Within DD-PBE0, CdZnS2 [P3m1] (+2% biaxial strain in the (0001) plane) is found to have a calculated minimum direct band gap of 2.518 eV.
Cd2Hg2ZnTe5 [R3m] was studied in r²SCAN, where its calculated minimum direct band gap equals 0.270 eV.
Within vdW-DF2, In2AlGaTe4 [C2] (remark: doubtful: the gap is so narrow that the bands may be crossed or inverted) is found to have a calculated minimum direct band gap of 0.716 eV.
Within vdW-DF3-opt1, YInI4 [C2/m] is found to have a calculated minimum direct band gap of 0.953 eV.
Within r²SCAN, AuTaO3 [R-3c] is found to have a calculated minimum direct band gap of 1.549 eV.
Within HISS, Cu2CdPbS2Se2 [Fmm2] (on the lattice of Cu2CdVS2Se2) (remark: doubtful) is found to have a calculated minimum direct band gap of 0.754 eV.
Within DD-PBE0, F (elemental fluorine) [I4/m] (under 0.5 GPa pressure) is found to have a calculated minimum direct band gap of 12.80 eV.
Within r2SCAN50, Pb6STe5 [C2/m] is found to have a calculated minimum direct band gap of 2.684 eV.
Within r2SCAN+SOC, CsBrF2 [Pnnm] (+1.5% biaxial strain in the (010) plane, other dimensions held) is found to have a calculated minimum direct band gap of 3.935 eV.
InAl5N4As2 [R3] was studied in PBE0, where its calculated minimum direct band gap equals 3.044 eV.
HgZn2CdSSe3 [Cm] (under biaxial strain of +0.75% in the (001) plane) was studied in HSE, where its calculated minimum direct band gap equals 1.313 eV, its total energy per atom referenced to zero strain equals 0.688 meV/atom and its average in-plane stress (tensile positive) equals 0.580 GPa.
Within r2SCANh, SrCaS2 [P4/mmm] (under biaxial strain of +3% in the (001) plane) is found to have a calculated minimum direct band gap of 3.515 eV.
Mg3N2 (trimagnesium dinitride) [P6_3/mmc] ((0001) plane strained biaxially by +3%, remaining dimensions unchanged) was studied in optB88-vdW, where its calculated minimum direct band gap equals 1.046 eV. When unstrained Mg3N2 (Ia-3) is measured, the band gap is 2.8 eV.
Rb2PtH4 [I4/mmm] was studied in HSE, where its calculated minimum direct band gap equals 3.708 eV.
Cd3HgS3Te [Pmm2] was studied in HSE, where its calculated minimum direct band gap equals 0.927 eV.
Al2B3N4As [Imm2] (at the lattice parameters of Al2B3N4P) was studied in HSE, where its calculated minimum direct band gap equals 1.212 eV.